When cuspidine-type Ga2La4O9 is calculated with PBEsol, the net moment is 0.0 μB/atom.
When RbGe3As3 [No. 62] is calculated with HSE06, the calculated band gap is 1.2 eV.
We ran r2SCAN on Y2Fe2Co15 [R-3m] and found that its shear modulus is 66 GPa and its Young's modulus is 174 GPa.
In the lab, Cr2MnO4 (Fd-3m) shows a density of 4.951 g/cm³ (spinel, X-ray density). We ran r2SCAN+U+rVV10 on manganochromite (Cr2MnO4) and found that its density is 4.95 g/cm³ and its energy above competing phases is -45 meV/atom.
When TaGa3Ca3Si2O14 (P321) is measured, the density is 4.63 g/cm³ (langasite type, single crystal, 298 K). When catangasite (TaGa3Ca3Si2O14) is calculated with HSE06, the calculated least direct gap is 5.99 eV, the calculated band gap with spin-orbit coupling is 5.87 eV, the density is 4.60 g/cm³ and the energy above competing phases is -6 meV/atom.
When the NiBaGe(010) surface [No. 62] is calculated with RPBE, the adsorption energy of CO by RPBE is -2.05 eV.
We ran r2SCAN on the perovskite SnCaO3(112) surface and found that its surface energy is 1.4 J/m2.
When dilute-limit Cu incorporation in Ti5Al2N3 [No. 166] is calculated with r2SCAN, the heat of solution of Cu is 0.56 eV, the heat of solution of Cu at saturation is 0.69 eV, the change of volume by one atom of Cu is -0.9 Å³ and the excess of the heat at saturation over that from the element is 0.14 eV.
We ran r2SCAN on MoMn31N32 [No. 139] and found that its volume is 9 Å³/atom.
When the GeTe2(101) surface [No. 122] is calculated with DD-RSH-CAM, as a correction to r2SCAN+rVV10, the electron affinity by DD-RSH-CAM is 4.22 eV and the ionisation energy by DD-RSH-CAM at the most stable face is 5.07 eV.
When the Ga3IrHo2(10-1) surface [No. 8] is calculated with r2SCAN, the surface energy is 1.4 J/m2.
When the Ti2HfN2(010) surface [No. 71] is calculated with r2SCAN+rVV10, the surface energy is 2.2 J/m2.
We ran r2SCAN on SnMg7 [No. 187] and found that its energy of formation is 0.0 eV/atom.
We ran r2SCAN on the IrHf5Sb2(100) surface [No. 140] and found that its work function is 4.2 eV.
When the Chevrel phase Mo6LiSe8(10-11) surface [No. 148] is calculated with the study of adsorption in HSE06+D4 (starting from r2SCAN's structures), the adsorption energy of H by HSE06+D4 is -0.08 eV, the adsorption energy of OH by HSE06+D4 is 0.20 eV and the adsorption energy of H less that of OH by HSE06+D4 is -0.28 eV.
We ran r2SCAN on the PtGe2(110) surface [No. 58] and found that its work function is 4.4 eV.
We ran r2SCAN on the (100) surface of LiLuCl4 [P2/c] and found that its surface energy is 0.1 J/m2.
When Pa15PbN16 [No. 229] is calculated with PBEsol, the calculated band gap is 0.0 eV.
When the rock-salt SrO(100) surface [No. 225] is calculated with r2SCAN+rVV10, the ionization energy is 3.8 eV.
We ran r2SCAN on the AlZnTa(100) surface [No. 38] and found that its adsorption energy of F by r2SCAN is -2.49 eV.
When the Sc5As4Se(105) surface [No. 71] is calculated with r2SCAN+rVV10, the work function is 3.8 eV.
We ran HSE06 on Nb2Ba2O7 [No. 36] and found that its calculated least direct gap is 5.00 eV, its calculated band gap with spin-orbit coupling is 4.43 eV, its density is 5.71 g/cm³ and its energy above competing phases is -1 meV/atom.
When TiCaGeO5 [No. 15] is calculated with G0W0@r2SCAN (with r2SCAN's spin-orbit coupling added), the calculated least direct gap by G0W0 with spin-orbit coupling is 5.06 eV and the calculated excess of the least direct gap over the band gap by G0W0 with spin-orbit coupling is 0.05 eV.
When Mg3HfCu8 [P3m1] is calculated with revTPSS, the volume is 14 Å³/atom.
When orthorhombic Cu2GeSe3 [No. 44] is calculated with r2SCAN+rVV10, the elongation of the equilibrium shape is 1.01, the flatness of the equilibrium shape is 1.112, the share of the equilibrium shape on its main form of face is 28 %, the mean surface energy of the equilibrium shape is 0.51 J/m², the formation energy of a 5 nm particle is -0.195 eV per atom and the sphericity of the equilibrium shape is 0.92.
In experiments on Zn2As2O7 (C2/c), the volume is 12.13 Å³/atom (240 K, diffraction). We ran r2SCAN on Zn2As2O7 [No. 12] and found that its volume is 12 Å³/atom.
We ran r2SCANh on MgAg2SiTe4 [No. 121] and found that its energy of formation is -0.4 eV/atom.
We ran a hydrogen-like model (on r2SCAN's band mass) on magnesium in an interstitial position (Mg_i) in SnHgCu2Se3S [No. 8] (remark: a hydrogen-like estimate) and found that its defect's donor level, below the conduction-band bottom is 0.01 eV and its defect's deepest level, from the nearer band edge is 0.02 eV.
When LiZrSb [P4/nmm] is calculated with r2SCAN+rVV10, the elongation of the equilibrium shape is 1, the flatness of the equilibrium shape is 1.065, the share of the equilibrium shape on its main form of face is 42 %, the mean surface energy of the equilibrium shape is 1.04 J/m², the formation energy of a 5 nm particle is -0.580 eV per atom and the sphericity of the equilibrium shape is 0.92.
We ran r2SCAN on Mn6GeSi [No. 123] and found that its volume is 12 Å³/atom.
We ran r2SCAN on the (10-1) surface of Au2CdSn [P21/m] and found that its surface energy is 0.6 J/m2.
We ran r2SCAN on C5A3 (Al6Ca5O14) and found that its net moment is 0.0 μB/atom.